First-principles data

| compound | symmetry | theory | remark | result | expt. |
|---|---|---|---|---|---|
| monoclinic protonated trititanate | C2/m | SCAN | - | lattice parameter a 15.965 Å; cell length b 3.732 Å; cell parameter along the c axis 9.408 Å; interaxial angle β 98.81 deg | - |
| A15 Cr3Ga | Pm-3n | revPBE | - | lattice parameter a 4.617 Å | a = 4.645 Å (Cr3Si type) |
| CaF2 | Fm-3m | r2SCAN0 | - | lattice parameter a 5.419 Å | a = 5.46 Å (host lattice for dilute Eu2+ doping) |
| Nb3Se5Cl7 | P21/m | GGA-PBE | it relaxed far from the starting structure | lattice parameter a 9.131 Å; cell length b 12.645 Å; cell parameter along the c axis 8.575 Å; interaxial angle β 106.37 deg | - |
| hexagonal YAuGe | P63mc | LAK | - | lattice parameter a 4.479 Å; cell parameter along the c axis 7.509 Å | a = 4.406, c = 7.301 Å (single crystal, 295 K, single-crystal X-ray diffraction) |
| α-iron tetraphosphide | - | optB86b-vdW | - | lattice parameter a 4.615 Å; cell length b 13.671 Å; cell parameter along the c axis 7.001 Å; interaxial angle β 101.55 deg | - |
| tetragonal calcium dicarbide | I4/mmm | GGA-PBE | - | lattice parameter a 3.888 Å; cell parameter along the c axis 6.387 Å | a = 3.878, c = 6.383 Å (tetragonal) |
| PdCrO2 delafossite | - | r2SCAN+U | - | lattice parameter a 2.929 Å; cell parameter along the c axis 18.145 Å | a = 2.923, c = 18.093 Å (delafossite, 300 K, hexagonal setting, synchrotron X-ray powder diffraction) |
| chalcopyrite copper aluminum selenide | - | PBE+D3 | - | lattice parameter a 5.570 Å; cell parameter along the c axis 11.018 Å | a = 5.617, c = 10.92 Å (chalcopyrite, 298 K) |
| marcasite-type chromium diantimonide | - | optB88-vdW | - | lattice parameter a 6.037 Å; cell length b 6.916 Å; cell parameter along the c axis 3.340 Å | a = 6.027, b = 6.874, c = 3.272 Å (diffraction, on the paper's own axes) |
| cubic Laves phase LaRh2 | - | rev-vdW-DF2 | - | lattice parameter a 7.640 Å | a = 7.646 Å (C15, X-ray diffraction) |
| olivine lithium manganese(II) phosphate | - | r2SCAN+rVV10 | - | lattice parameter a 10.356 Å; cell length b 6.076 Å; cell parameter along the c axis 4.702 Å | a = 10.419, b = 6.088, c = 4.73 Å (150 K, four-circle X-ray diffraction, on the paper's own axes) |
| monoclinic nickel diphosphide | - | PBE0 | - | lattice parameter a 6.468 Å; cell length b 5.568 Å; cell parameter along the c axis 5.595 Å; interaxial angle β 119.12 deg | a = 6.374, b = 5.616, c = 5.629 Å (single crystal, 100 K, single-crystal X-ray diffraction, on the paper's own axes) |
| orthorhombic PtSi | Pnma | PBE0 | - | lattice parameter a 5.620 Å; cell length b 3.569 Å; cell parameter along the c axis 5.954 Å | a = 5.577 Å (diffraction, on the paper's own axes) |
| rhombohedral vanadium trichloride | R-3 | r2SCAN+rVV10 | - | lattice parameter a 6.068 Å; cell parameter along the c axis 17.268 Å | a = 6.012 Å (BiI3 type) |
| tetragonal InPS4 | I-4 | HSE06+D3 | - | lattice parameter a 5.526 Å; cell parameter along the c axis 9.073 Å | a = 5.6 Å (tetragonal) |
| cubic cadmium monoxide | Fm-3m | r²SCAN | - | lattice parameter a 4.706 Å | a = 4.69 Å |
| orthorhombic zinc monoarsenide | Pbca | GGA-PBE | - | lattice parameter a 5.744 Å; cell length b 7.324 Å; cell parameter along the c axis 7.641 Å | a = 5.661, b = 7.277, c = 7.56 Å (100 K, diffraction, on the paper's own axes) |
| Ce2O3 | P-3m1 | GGA-PBEsol | - | lattice parameter a 3.788 Å; cell parameter along the c axis 5.945 Å | a = 3.893, c = 6.069 Å |
| zinc-blende cadmium(II) telluride | - | vdW-DF2 | - | lattice parameter a 6.803 Å | a = 6.48 Å (β, cubic) |
| fcc caesium | - | BLYP | - | lattice parameter a 7.938 Å | - |
| tetragonal yttrium tetraboride | P4/mbm | revPBE+D3 | - | lattice parameter a 7.031 Å; cell parameter along the c axis 3.976 Å | a = 7.111 Å (UB4 type, single crystal, 298 K) |
| Eu9MgB20O41S2 | P63/m | r2SCAN+D3 | - | lattice parameter a 8.245 Å; cell parameter along the c axis 24.943 Å | - |
| orthorhombic ZrSnS3 | Pnma | RPBE | it relaxed far from the starting structure | lattice parameter a 10.752 Å; cell length b 3.776 Å; cell parameter along the c axis 17.369 Å | a = 9.188, b = 3.717, c = 13.839 Å (diffraction, on the paper's own axes) |